Benchmark for HoRh2 (Fd-3m)

Lattice constant a
- calculated, optB86b-vdW: 7.457 Å
- calculated, PBE0: 7.442 Å
- calculated, vdW-DF3-opt2: 7.454 Å
- calculated, B3LYP: 7.547 Å
- calculated, OFR2: 7.426 Å
- calculated, rev-vdW-DF2: 7.464 Å
- calculated, r2SCAN: 7.461 Å
- calculated, PBEsol: 7.412 Å
- calculated, BEEF-vdW: 7.553 Å
- calculated, HSE06: 7.44 Å
- calculated, PBE: 7.52 Å
- calculated, MS2: 7.424 Å
- calculated, PBE+D3: 7.44 Å
- calculated, LDA: 7.346 Å
- expt.: 7.425 Å (diffraction)
- expt.: 7.426 Å (C15 Cu2Mg type)

Volume
- calculated, LDA: 16.52 Å³/atom
- calculated, PBEsol: 16.97 Å³/atom
- calculated, r2SCAN+rVV10: 17.1 Å³/atom
- calculated, HSE06: 17.16 Å³/atom
- calculated, AM05: 16.92 Å³/atom
- calculated, r2SCAN+D3: 17.06 Å³/atom
- calculated, PBE: 17.72 Å³/atom
- calculated, vdW-DF3-opt2: 17.26 Å³/atom
- calculated, r2SCAN: 17.3 Å³/atom
- calculated, PBE0: 17.18 Å³/atom
- calculated, HSEsol: 16.69 Å³/atom
- calculated, vdW-DF-cx: 17.04 Å³/atom
- calculated, SCAN: 17.02 Å³/atom
- calculated, MS2: 17.05 Å³/atom
- expt.: 17.06 Å³/atom (diffraction)